Q: What does DFT (LDA) give for trigonal InAl$_{5}$N$_{6}$ (space group P3m1, No. 156) (with the lattice vectors of InGa$_{5}$N$_{6}$)?
A: The theoretical minimum direct band gap is 1.294 eV.

Q: What does DFT (r2SCAN) give for orthorhombic TiIr$_{2}$NbO$_{8}$ (space group Cmmm, No. 65)?
A: The average volume per atom is 11.0 A^3/atom.

Task: estimate the GFN1-xTB (tight binding) result for InAlPAs (space group P3m1) (-0.8% biaxial strain in the (0001) plane).
Answer: average volume per atom 23.3 A^3/atom

Task: estimate the SevenNet-l3i5 (machine-learned potential) result for tetragonal TiAlN$_{2}$ (space group P-4m2, No. 115).
Answer: formation energy -1.31 eV per atom

Task: estimate the hybrid DFT (HSE06) result for trigonal HfSiC$_{2}$ (space group P3m1, No. 156).
Answer: theoretical minimum direct band gap 1.646 eV

Task: estimate the DFT-PBEsol result for Bi2O2S (space group I4/mmm).
Answer: average volume per atom 17.4 A^3/atom

Task: estimate the rVV10 result for cubic MnCoNiGe (space group F-43m, No. 216).
Answer: electronic density of states near the Fermi level (within about 0.2 eV) 0.964 states/eV per atom, avg. Fermi velocity v$_{F}$ 2.805 10⁵ m/s, electron spin polarization in an energy window around E$_{F}$ -45.92 % and largest local spin magnetic moment μ$_{spin}$ 3.254 μB

Q: What does DFT (LDA) give for cubic Au (space group Im-3m, No. 229)?
A: The average volume per atom is 16.6 A^3/atom.
As measured, Au (Fm-3m) has a volume of 16.96 Å³/atom (diffraction).

Q: What does r2SCAN+rVV10 give for orthorhombic Nb$_{3}$WO$_{8}$ (space group Cmmm, No. 65)?
A: The theoretical band-gap energy is 0.00 eV.

Task: estimate the PBE0@PBE result for a two-dimensional (2D) nanosheet of NbOBrI (biaxial strain ε$_{∥}$ = +1.5%).
Answer: theoretical band-gap energy 2.38 eV

Q: What does DFT-PBE give for HfN (space group Fm-3m) (on the lattice of TiN)?
A: The K$_{0}$ is 587 GPa.
Measurements on unstrained HfN (rock salt, Fm-3m) find a bulk modulus of 306 GPa.

Q: What does DFT-PBEsol give for Hf (space group Fm-3m)?
A: The volumetric mass density is 13.79 g/cm³, the average nearest-neighbor distance is 3.121 angstrom, the lattice parameter a is 4.413 angstrom and the mean bond length between the Hf site and its 12 nearest neighbours is 3.121 angstrom.
Experiment gives Hf (hcp (A3 type), P63/mmc) a density of 13.3 g/cm³ (293 K, X-ray density).

Task: estimate the hybrid DFT (HSE06) result for orthorhombic Ga$_{2}$Al$_{2}$SbAs$_{3}$ (space group Amm2, No. 38).
Answer: theoretical minimum direct band gap 1.114 eV

Task: estimate the revPBE result for B2 AuMg (space group Pm-3m) (+3.6% uniaxial strain along [001]) (remark: without LO-TO splitting).
Answer: highest-frequency Γ mode without LO–TO splitting 180 cm^-1

Task: estimate the DFT-PBEsol result for orthorhombic SrEu (space group Cmmm, No. 65) (sheared by +3% between the [010] and [001] axes).
Answer: average nearest-neighbor distance 3.877 angstrom, min. Sr–1NN distance 3.877 angstrom and maximum first-shell Sr–neighbour separation r$_{max}$ 3.884 angstrom

Q: What does PBE+D3(BJ) give for HfSSe (space group P3m1) (+1.5% biaxial strain in the (0001) plane)?
A: The average volume per atom is 23.4 A^3/atom.